Within HSE06@PBE, rhombohedral CdGe2MgO6 (R3) is found to have a calculated smallest valence-to-conduction band gap at the same k-point of 3.970 eV.

Within HSEsol, Ge3Si5 (Amm2) is found to have a calculated smallest valence-to-conduction band gap at the same k-point of 1.087 eV.

wurtzite CdTe was studied in mBJ, where its calculated smallest valence-to-conduction band gap at the same k-point equals 1.712 eV. Experiment gives CdTe (P63mc) a band gap of 1.47 eV (film, UV-Vis absorption).

Within PW91, Hg3Zn5S8 (P3m1) is found to have a calculated smallest valence-to-conduction band gap at the same k-point of 0.498 eV.

monoclinic CuGaO4Si (Cc) (+1.5% isotropic strain within the (001) plane) was studied in HSE06+D4, where its calculated smallest valence-to-conduction band gap at the same k-point equals 2.244 eV.

orthorhombic Cd2PbTe3 (Imm2) was studied in DFT-HSE06, where its calculated smallest valence-to-conduction band gap at the same k-point equals 2.158 eV.

tetragonal Br6CaCs2Sn (P4/mmm) (pressurized to 0.5 GPa) was studied in HSE06@PBE, where its calculated smallest valence-to-conduction band gap at the same k-point equals 1.698 eV.

Within HSE06@PBE, Mg2ZnO3 (P-3m1) (+1% biaxial strain in the (11-20) plane) is found to have a calculated smallest valence-to-conduction band gap at the same k-point of 4.911 eV.

zinc-blende BP was studied in DFT-r2SCAN, where its calculated smallest valence-to-conduction band gap at the same k-point equals 3.602 eV. Experimentally, BP (F-43m) has a smallest direct gap of 4.25 eV (film, photo- and electroreflectance).

Within PBE0@PBE, monoclinic Ge3N8SiSn2 (C2) (under biaxial strain of +3.6% in the (001) plane, other dimensions fixed) is found to have a calculated smallest valence-to-conduction band gap at the same k-point of 2.441 eV.

orthorhombic Hg2S3SeZn2 (Pmm2) was studied in DFT-PBE, where its calculated smallest valence-to-conduction band gap at the same k-point equals 0.268 eV.

rhombohedral F12Li2TiW (R-3m) (-1.5% isotropic strain within the (0001) plane) was studied in PBE+D3(BJ), where its calculated smallest valence-to-conduction band gap at the same k-point equals 2.426 eV.

Within DFT-PBEsol, a 2D sheet of Cl2IPSc2 (-3% equibiaxial in-plane strain) is found to have a calculated smallest valence-to-conduction band gap at the same k-point of 0.603 eV.

Within DFT-r2SCAN, monoclinic MgS3Si (Cm) (pressurized to 1.5 GPa) is found to have a calculated smallest valence-to-conduction band gap at the same k-point of 2.068 eV.

vacancy-ordered double perovskite Br6Rb2Se (Fm-3m) was studied in WC, where its calculated smallest valence-to-conduction band gap at the same k-point equals 1.988 eV.

Within rSCAN, B2NAs (P-4m2) (-1% biaxial strain in the (110) plane) (remark: doubtful: the gap is so narrow that the bands may be crossed or inverted) is found to have a calculated smallest valence-to-conduction band gap at the same k-point of 0.057 eV.